SCAN+rVV10 predicts that Cu$_{3}$Li (space group No. 221) has an atomic volume of 11.3 Å3/atom.

PET-OMat-S (machine-learned potential) predicts that NdMnGe (space group No. 129) (remark: not the ground state) has an atomic volume of 20.7 Å3/atom.

PBEsol+D3 gives Sr2BiBr (space group R-3m) an atomic volume of 34.9 Å3/atom.

r2SCAN meta-GGA gives Cd$_{4}$S$_{2}$SeTe (space group No. 82) an atomic volume of 28.5 Å3/atom.

r2SCAN meta-GGA gives Cu3In (space group P63/mmc) an atomic volume of 13.9 Å3/atom.

HSE06 hybrid DFT predicts that Ta$_{2}$Te$_{2}$Se$_{3}$S$_{3}$ (space group No. 6) (superlattice period 1 + 1) has an atomic volume of 23.9 Å3/atom.

r2SCAN meta-GGA gives Cu$_{4}$SnGeS$_{2}$Te$_{4}$ (space group No. 31) (superlattice period 2 + 2) an atomic volume of 24.7 Å3/atom.

rev-vdW-DF2 gives Sn$_{2}$Ge$_{2}$SSe$_{3}$ (space group No. 6) (superlattice period 4 + 4) an atomic volume of 24.9 Å3/atom.

r2SCAN meta-GGA predicts that Ti$_{2}$SnP (space group No. 194) has an atomic volume of 18.0 Å3/atom.

When KBr (Fm-3m) is measured, the volume is 35.94 Å³/atom (diffraction). DFT (PBEsol) predicts that NaCl-type potassium bromide has an atomic volume of 35.2 Å3/atom.

MACE-MPA-0 (machine-learned potential) predicts that Y$_{2}$BiO$_{2}$ (space group No. 139) has an atomic volume of 20.5 Å3/atom.

DFT (PBEsol) gives Co$_{4}$NiPt (space group No. 11) (superlattice period 4 + 4) an atomic volume of 11.3 Å3/atom.

PET-MAD-S 1.6 (machine-learned potential) gives Cu$_{4}$Sn$_{2}$BiSb (space group No. 187) (superlattice period 2 + 2) an atomic volume of 19.5 Å3/atom.

MACE-MPA-0 (machine-learned potential) predicts that PdPt$_{2}$NiSiGe (space group No. 156) (superlattice period 2 + 2) has an atomic volume of 14.9 Å3/atom.

PET-OMat-S (machine-learned potential) predicts that OsRuN$_{4}$ (space group No. 10) (superlattice period 1 + 1) has an atomic volume of 9.2 Å3/atom.

DFT (PBEsol) gives Nb$_{2}$NiRu (space group No. 51) (superlattice period 2 + 2) an atomic volume of 14.6 Å3/atom.

HSE06 hybrid DFT predicts that BeHgSi2As4 (space group I-4) has an atomic volume of 21.3 Å3/atom.

r2SCAN meta-GGA gives Y$_{2}$MnRh$_{2}$ (space group No. 71) an atomic volume of 20.3 Å3/atom.

DFT (PBEsol) gives Ti$_{6}$ZnSn (space group No. 123) (superlattice period 2 + 2) an atomic volume of 16.4 Å3/atom.

DFT (PBEsol) gives Ga2AlInO4 (space group R-3m) (2 + 2 superlattice) an atomic volume of 12.2 Å3/atom.

HISS predicts that TaNbN2 (space group Pmma) (3 + 3 superlattice) has an atomic volume of 10.4 Å3/atom.

DFT (PBEsol) predicts that VCo2Si3 (space group R3m) has an atomic volume of 12.8 Å3/atom.

MACE-MPA-0 (machine-learned potential) gives MnFeNi$_{4}$GaSi (space group No. 123) (superlattice period 3 + 3) an atomic volume of 11.7 Å3/atom.

DFT (PBEsol) gives TiNiPt$_{2}$Ga$_{2}$ (space group No. 38) an atomic volume of 14.0 Å3/atom.

DFT (PBEsol) predicts that NiZn$_{3}$ (space group No. 139) has an atomic volume of 12.5 Å3/atom.

In experiments on RhPb2 (I4/mcm), the volume is 21.64 Å³/atom (diffraction). MACE-MPA-0 (machine-learned potential) gives RhPb2 (space group Cmce) an atomic volume of 23.8 Å3/atom.

DFT-LDA predicts that AgGaSeS (space group No. 25) (superlattice period 1 + 1) has an atomic volume of 21.9 Å3/atom.

DFT (PBEsol) gives Y2SnGe (space group Amm2) (1 + 1 superlattice) an atomic volume of 24.3 Å3/atom.

When CdTe (F-43m) is measured, the volume is 34.01 Å³/atom (diffraction). PET-OMat-S+D3(BJ) (machine-learned potential) gives wurtzite CdTe (space group P63mc) an atomic volume of 34.7 Å3/atom.

DFT (PBEsol) gives TaSbRh6 (space group P4/mmm) (2 + 2 superlattice) an atomic volume of 14.6 Å3/atom.

DFT (PBEsol) gives InBAl$_{4}$P$_{2}$Sb$_{4}$ (space group No. 25) (superlattice period 2 + 2) an atomic volume of 24.8 Å3/atom.

DFT (PBEsol) gives Ni$_{2}$MnFe (space group No. 123) (superlattice period 1 + 1) (remark: not the ground state) an atomic volume of 10.7 Å3/atom.